crystal	symmetry	measured	method	remark	atomic volume [A^3/atom]
AlIn	Pmma, No. 51	-	PET-MAD-S 1.6 (machine-learned potential)	-	20.8
LaSc5Rh4	P4/mmm	-	PET-OMat-S (machine-learned potential)	-	19.4
Mn3V2PtC2	Cm, No. 8	-	PBEsol	-	10.2
Ni6Si7Ge	Pm, No. 6	-	PBEsol	-	12.9
MnNiSn	F-43m, No. 216	-	SevenNet-0 (machine-learned potential)	-	17.1
SmOBr	P4/nmm	volume 20.50 Å³/atom (diffraction)	r²SCAN	-	21.5
Rb2K4SbBi	Amm2, No. 38	-	MACE-MPA-0+D3(BJ) (machine-learned potential)	-	44.5
Tl2MnSnCl6	R-3	-	HSE06	not the ground state	29.3